Formula; Space group; Functional; net magnetic moment μ [Bohr magnetons per atom]; measured
rhombohedral BiCuF6; R-3; r²SCAN; 0.00; -
rhombohedral Ba2La2MnW2O12; R-3m; r²SCAN+U; 0.00; -
beta-FeMoO4; C2/m; r²SCAN+U; 0.00; -
orthorhombic ZnCrVO4; Imma; r²SCAN+U; 0.14; -
rhombohedral ordered Ba2CrW0.5Mo0.5O6; R-3m; r²SCAN+U; 0.00; -
orthorhombic bismuth manganese trioxide; Pnma; r²SCAN+U; 0.80; BiMnO3 (monoclinic distorted perovskite, C2/c): saturation moment per atom = 0.72 μB (ceramic, 5 K, magnetometry)
monoclinic LaCu2F6; C2/m; r²SCAN; 0.11; -
rhombohedral SrIrF6; R-3; r²SCAN; 0.12; -
tetragonal BaGd2Sc2O7; P4_2/mnm; r²SCAN; 0.00; -
Ba2Cu2NiF12; P-1; r²SCAN+U; 0.12; -
rhombohedral Co3Sn2S2; R-3m; r²SCAN; 0.14; saturation moment per atom = 0.13 μB (shandite)
tetragonal Ba2LaCu2NbO8; I4/mcm; r²SCAN; 0.00; -
tetragonal ZrWO4; I4_1/amd; r²SCAN+U; 0.33; -
monoclinic MnSn2F6; C2/c; r²SCAN+U+rVV10; 0.56; -
cubic EuPtSi; P2_13; r²SCAN; 2.32; -
Mn2FeSbO6; P21/c; r²SCAN+U; 0.00; Mn2FeSbO6 (ilmenite-type, Fe/Sb disordered, R-3): saturation moment per atom = 0.435 μB (ceramic, 10 K, SQUID magnetometry)
tetragonal CsFeF4; P4/nmm; r²SCAN+U; 0.00; -
rhombohedral CrGeSe3; R-3; r²SCAN+rVV10; 0.60; -
URh2B2C; I4/mmm; r²SCAN; 0.00; -
monoclinic Ba2YFeO5; P2_1/c; r²SCAN+U; 0.00; -
monoclinic Ba2Cu(BO3)2; C2/m; r²SCAN; 0.00; -
Sr3TaO6; P21/c; r²SCAN; 0.10; -
trigonal BaCo2(PO4)2; P-3; r²SCAN+U; 0.00; -
trigonal FePtSbO6; P-31c; r²SCAN+U; 0.00; -
monoclinic Bi3MnO7; Pm; r²SCAN+U; 0.00; -
monoclinic CrPSeS3; C2/m; r²SCAN+rVV10; 0.00; -
tetragonal MgMnTe2; P-4m2; r²SCAN+rVV10; 0.00; -
tavorite-type lithium iron sulfate fluoride; -; r²SCAN+U; 0.00; -
cubic Sr2MnZrO6; Fm-3m; r²SCAN+U; 0.00; -
hexagonal Y3NiAlS7; P6_3; r²SCAN; 0.00; -
trigonal AgNiAlF6; P-31c; r²SCAN+U; 0.22; -
cubic CaNi7O12; Im-3; r²SCAN+U; 0.30; -